Calculated properties

| Compound | Symmetry | Case | Functional | Remark | Result | observed |
|---|---|---|---|---|---|---|
| NaCl-type mercury oxide | - | P = 4 GPa | DFT (r2SCAN) | - | volume 14.1 Å^3/atom | HgO (Imm2) at ambient pressure: volume = 16.13 Å³/atom (diffraction) |
| NbRu3O8 | C2/m | at 10 GPa | DFT (LDA) | - | average DOS within approximately ±0.4 eV of the Fermi level 0.683 states/eV per atom | - |
| hexagonal Fe6BSi2 | P-62m, No. 189 | (0001) plane strained biaxially by -1.5% | hybrid DFT (HSE06) | - | average DOS within approximately ±0.2 eV of the Fermi level 0.291 states/eV per atom; DOS spin polarization near EF -28.90 %; largest on-site spin moment 2.732 μ_B; elastic strain energy 4.931 meV per atom; mean in-plane stress σ∥ (positive = tensile) -4.889 GPa | - |
| trigonal Ga3PAsSb | P3m1, No. 156 | P3m1 ordered phase, 25% dissimilar pairs | hybrid DFT (HSE06) | - | calculated energy gap 0.31 eV | - |
| Mn2Mo3Pt2Ni3 | P4/mmm | - | DFT-PBEsol | - | c13 162.3 GPa; c33 339.1 GPa; c44 139.2 GPa; largest on-site spin moment 3.258 μ_B; νH 0.280; longitudinal wave velocity of the polycrystalline aggregate 5.478 km/s | - |
| Li2MnGeSe4 | I-42m | - | DFT-PBEsol | - | ΔEf -0.64 eV per atom | - |
| orthorhombic stannous sulfide | Pnma, No. 62 | (001) plane strained biaxially by +1.6% | DFT (r2SCAN) | - | longest center-to-vertex distance in the Sn coordination polyhedron 2.663 Å; strain perpendicular to the (001) plane -2.213 % | - |
| triclinic C27H22N2O | P-1, No. 2 | - | rVV10 | - | unit cell dimension a 7.335 Å; b-axis lattice constant 10.37 Å; c 12.71 Å; volumetric mass density 1.406 g cm⁻³; average nearest-neighbour interatomic distance 1.151 Å; minimum first-shell distance around C 1.084 Å | a = 7.498, b = 10.505, c = 12.782 Å (single crystal, 110 K, single-crystal X-ray diffraction, on the paper's own axes) |
| tetragonal Ru2CoPt4Cu | P4/mmm, No. 123 | (001) plane strained biaxially by -1.5% | DFT-PBEsol | - | strain perpendicular to the (001) plane 1.665 % | - |
| monoclinic Cd6STe5 | C2/m, No. 12 | - | DFT-PBEsol | - | volume 25.6 Å^3/atom | - |
| orthorhombic ordered K0.2Na0.8Br | Immm, No. 71 | - | hybrid DFT (HSE06) | - | ΔEf -1.77 eV per atom | - |
| monoclinic BeZnTe2 | Pm, No. 6 | Pm ordered phase, 58% dissimilar pairs | MACE-MPA-0 (machine-learned potential) | - | shear sound speed (polycrystalline) 2.276 km/s; Debye temperature from elastic wave velocities 254.0 K | - |
| K2LaNb5O15 | P4/mbm | -1.2% biaxial strain in the (001) plane | GW (G0W0@r2SCAN) | - | calculated direct band gap 3.603 eV | - |
| TiSnPtS6 | P3m1 | -1.6% biaxial strain in the (0001) plane | rev-vdW-DF2 | - | elastic strain energy 5.805 meV per atom; mean in-plane stress σ∥ (positive = tensile) -2.860 GPa | - |
| In4GaAlAs6 | Cm | +1.6% biaxial strain in the (001) plane | DFT (r2SCAN) | - | elastic strain energy 5.287 meV per atom; mean in-plane stress σ∥ (positive = tensile) 1.990 GPa | - |
| tetragonal Sr4Au3Sb | I4/mmm, No. 139 | - | DFT-PBEsol | - | bulk modulus K 44 GPa | - |
| rhombohedral RbBiS2 | R3m, No. 160 | - | PET-OMat-S (machine-learned potential) | - | c44 17.45 GPa; νH 0.272; longitudinal wave velocity of the polycrystalline aggregate 3.510 km/s; shear sound speed (polycrystalline) 1.966 km/s; Debye temperature from elastic wave velocities 210.7 K | - |
| orthorhombic CaCoIn | Pnma, No. 62 | fixed CaRhIn cell | DFT (r2SCAN) | - | average nearest-neighbour interatomic distance 2.813 Å; average distance from the Co site to its 9 nearest neighbors 2.946 Å | - |
| orthorhombic WV3O8 | Cmmm, No. 65 | - | DFT (LDA) | doubtful: it includes the strain energy of another functional's geometry | ΔEf -2.73 eV per atom | - |
| tetragonal ordered Cd0.5Hg0.5Se | P4/mmm, No. 123 | - | DFT (LDA) | - | Debye temperature from elastic wave velocities 228.4 K | - |
| cubic LiMg2La | Fm-3m, No. 225 | - | SevenNet-0 (machine-learned potential) | - | isotropic shear modulus μ (Hill approximation) 7.89 GPa; Young's modulus (Voigt–Reuss–Hill average) 21.77 GPa; c11 35.54 GPa; c12 27.12 GPa; c44 12.01 GPa; νH 0.379 | - |
| Nb5B6 | Cmmm | -1% biaxial strain in the (001) plane | DFT (r2SCAN) | - | average DOS within approximately ±0.4 eV of the Fermi level 0.268 states/eV per atom; elastic strain energy 4.126 meV per atom; mean in-plane stress σ∥ (positive = tensile) -6.075 GPa | - |
| Pb2NbIrO6 | Fm-3m | - | DFT (LDA) | - | lowest ω_opt(Γ) (< 0 if imaginary) -141.7 cm-1 | - |
| K3NaNb4O12 | Im-3m | -2.4% biaxial strain in the (111) plane | DFT (r2SCAN) | - | unit cell dimension a 7.897 Å; volumetric mass density 4.753 g cm⁻³; average nearest-neighbour interatomic distance 2.128 Å; minimum first-shell distance around Nb 1.974 Å; longest center-to-vertex distance in the Nb coordination polyhedron 1.975 Å; strain perpendicular to the (111) plane 2.056 % | - |
| rhombohedral CsZnCdBO3Cl2 | R3, No. 146 | - | DFT (r2SCAN) | - | calculated direct band gap 4.195 eV | - |
| monoclinic ordered GaSe0.5S0.5 | P2/m, No. 10 | uniaxially strained by +1% along [010], zero transverse strain | DFT-PBEsol | - | average nearest-neighbour interatomic distance 2.395 Å; minimum first-shell distance around Ga 2.366 Å; longest center-to-vertex distance in the Ga coordination polyhedron 2.525 Å | - |
| tetragonal GdAgOTe | P4/nmm, No. 129 | - | DFT (r2SCAN) | - | magnetization M 1.75 μ_B/atom | - |
| ilmenite-type magnesium metagermanate | R-3, No. 148 | +1% [0001] uniaxial strain | PET-OMAD-S (machine-learned potential) | - | volume 9.9 Å^3/atom | unstrained MgGeO3 (R-3): volume = 9.67 Å³/atom (diffraction) |
| cubic W2CrMn | Fm-3m, No. 225 | - | MACE-MPA-0 (machine-learned potential) | - | volume 13.8 Å^3/atom | - |
| Ta2NbW5 | Fmm2 | - | DFT (r2SCAN) | - | average DOS within approximately ±0.4 eV of the Fermi level 0.527 states/eV per atom; energy per atom referenced to the I4/mmm atomic arrangement 7.092 meV per atom | - |
| orthorhombic ZrZnSnAl | Pmmm, No. 47 | - | DFT (LDA) | - | average DOS within approximately ±0.2 eV of the Fermi level 0.447 states/eV per atom; mean magnitude of the group velocity on the Fermi surface 6.071 10⁵ m/s; isotropic shear modulus μ (Hill approximation) 50.45 GPa; Young's modulus (Voigt–Reuss–Hill average) 130.9 GPa; νH 0.297; longitudinal wave velocity of the polycrystalline aggregate 4.971 km/s | - |
| Sc2MnAgC | P4/mmm | +2.25% shear strain between [001] and [110] | MACE-MPA-0 (machine-learned potential) | - | elastic strain energy 1.158 meV per atom; shearing stress (τ) 1.042 GPa | - |